With AM05, we obtain for ordered Ge$_{0.5}$Si$_{2.5}$C (Pmm2) (+3.6% axial strain in the [100] direction) a volume of 14.9 Å³/atom.
Calculations on Ta$_{4}$CO$_{3}$ (Pm$\bar{3}$m) with hybrid DFT (HSE06) (remark: doubtful: it includes the strain energy of another functional's geometry) yield an energy of formation of -0.86 eV/atom.
Calculations on YSc2In3Se6 (C2/m) with r²SCAN50 yield a volume of 26.7 Å³/atom.
With WC, we obtain for Al$_{3}$Ir$_{3}$TiHf$_{2}$Mg$_{3}$ (Imm2) (remark: doubtful: it includes the strain energy of another functional's geometry) an energy of mixing from MgTiIrAl and MgHfIrAl in the F-43m structure of 0.904 meV/atom.
With DFT (r2SCAN), we obtain for Ti$_{4}$WC$_{5}$ (P$\bar{6}$m2) an energy of formation of -0.30 eV/atom.
With PET-OMat-S (machine-learned potential), we obtain for TiO (titanium monoxide) (P$\bar{6}$2m) (+1.5% isotropic strain within the (0001) plane) an energy relative to the unstrained cell of 6.442 meV/atom and a mean in-plane stress, positive in tension of 6.300 GPa.
With r²SCAN+D4, we obtain for ZnBa$_{3}$O$_{4}$ (Cmmm) a mean electronic relative permittivity of 4.268 and a long-wavelength refractive index (mean over directions) of 2.066.
Calculations on TaMoCoPt (P-1) with hybrid DFT (HSE06) yield a volume of 14.4 Å³/atom.
Calculations on LaNiO2 (P4/mmm) (-3% biaxial strain in the (100) plane, other dimensions held) with hybrid DFT (HSE06) (remark: doubtful) yield a lowest optical phonon at the zone centre (negative if imaginary) of -94.82 cm⁻¹.
Calculations on NbTaSn$_{2}$O$_{7}$ (Cm) (+1% axial strain in the [001] direction) with DFT (r2SCAN) yield a lowest optical phonon at the zone centre (negative if imaginary) of 58.04 cm⁻¹, a mean electronic relative permittivity of 5.644 and a long-wavelength refractive index (mean over directions) of 2.376.
Calculations on MoN$_{2}$F$_{4}$ (P$\bar{1}$) (+0.8% axial strain in the [100] direction) with r²SCAN+rVV10 yield a largest spin moment on one atom of 1.198 μB, an energy relative to the unstrained cell of 0.440 meV/atom and a uniaxial stress, positive in tension of 1.087 GPa.
With PET-OMat-S (machine-learned potential), we obtain for Mo$_{5}$Ti$_{2}$Ta (I4/mmm) a volume of 16.0 Å³/atom.
With r²SCAN-L, we obtain for CdZr$_{3}$C (Pm$\bar{3}$m) an energy of formation of -0.49 eV/atom.
With r²SCAN+rVV10, we obtain for NiMnSe$_{2}$ (P$\bar{4}$m2) (remark: doubtful: it relaxed to a cell whose proportions differ from the given one's by over 8%) an elastic constant C12 of 32.09 GPa, an elastic constant C13 of 16.09 GPa, an elastic constant C33 of 28.14 GPa, an elastic constant C44 of 11.32 GPa, a largest spin moment on one atom of 3.898 μB and a Poisson's ratio (Hill average) of 0.318.
With hybrid DFT (HSE06), we obtain for LaAu2ZnSi (I-4m2) (on the lattice of LaAu2ZnAl) a density of states within about 0.2 eV of the Fermi level of 0.364 states/eV per atom.
With DFT (r2SCAN), we obtain for Ga$_{3}$Rh$_{2}$Ru (P4/mmm) an energy of formation of -0.63 eV/atom.
Calculations on PbSnZnBeAs4 (I-4) with vdW-DF2 yield an energy of formation of -0.12 eV/atom.
Calculations on YBa$_{2}$AsO$_{6}$ (Fm$\bar{3}$m) with SOGGA (remark: doubtful) yield a hole mass (harmonic mean over directions) of 1.361 m_e.
With MACE-MPA-0 (machine-learned potential), we obtain for K$_{2}$HOCl (P2$_{1}$/m) a bulk modulus of 19 GPa.
Calculations on Y2NiSi (Amm2) (on the lattice of Y2IrSi) with DFT (r2SCAN) yield a lowest optical phonon at the zone centre (negative if imaginary) of 110.5 cm⁻¹.
With PBEsol+SOC, we obtain for NiMnO$_{2}$ (Cmmm) a net moment of 1.10 μB/atom.
Calculations on In$_{2}$Ba$_{3}$O$_{6}$ (I4/mmm) (-1% isotropic strain within the (110) plane) with r²SCAN+D3(BJ)-ATM yield a theoretical band gap of 1.37 eV. Experimentally, unstrained In2Ba3O6 (tetragonal, I4/mmm) has a band gap of 2.8 eV (powder).
With optB88-vdW, we obtain for CdI2-type SiS2 (P-3m1) (-0.5% uniaxial strain along [11-20]) an energy relative to the unstrained cell of 0.297 meV/atom and a uniaxial stress, positive in tension of -0.934 GPa.
Calculations on Al$_{2}$S$_{2}$ClBr (Cm) (-1.2% isotropic strain within the (010) plane) with r²SCAN+rVV10 yield a theoretical band gap of 3.83 eV.
Calculations on 1T-hafnium diselenide (-1.5% axial strain in the [11$\bar{2}$0] direction) with r²SCAN+D3(BJ) yield a lowest optical phonon at the zone centre (negative if imaginary) of 105.8 cm⁻¹, a mean lattice thermal conductivity at 300 K of 8.899 W/(m K), a lattice thermal conductivity across the c axis at 300 K of 12.27 W/(m K), a lattice thermal conductivity along the c axis at 300 K of 2.165 W/(m K) and a mean lattice thermal conductivity at 300 K with a single isotope of each element of 8.999 W/(m K).
With DFT (LDA), we obtain for ScGe2NbO8 (I-4m2) an energy of formation of -2.62 eV/atom.
With PET-OMAD-S (machine-learned potential), we obtain for In$_{3}$BN$_{2}$P$_{2}$ (P$\bar{4}$m2) a volume of 16.5 Å³/atom.
With MACE-MPA-0 (machine-learned potential), we obtain for MoB (I41/amd) (+1.6% biaxial strain in the (100) plane) (remark: without LO-TO splitting) a top optical phonon of 646 cm-1.
Calculations on spinel cadmium indate (-0.5% axial strain in the [001] direction) with PET-OMat-S (machine-learned potential) (remark: without LO-TO splitting) yield a top optical phonon of 564 cm-1.
With hybrid DFT (HSE06), we obtain for BiTlMgCl$_{6}$ (P312) an energy of formation of -1.39 eV/atom.
With PET-OMat-S (machine-learned potential), we obtain for Mn2InB2 (Cmmm) an elastic Debye temperature of 436.8 K.
Calculations on Co2MnNiB2 (Fmm2) (+1.5% shear strain between [001] and [100]) with AM05 yield a density of states within about 0.2 eV of the Fermi level of 0.994 states/eV per atom, a spin polarisation near the Fermi level of -38.31 % and a largest spin moment on one atom of 2.445 μB.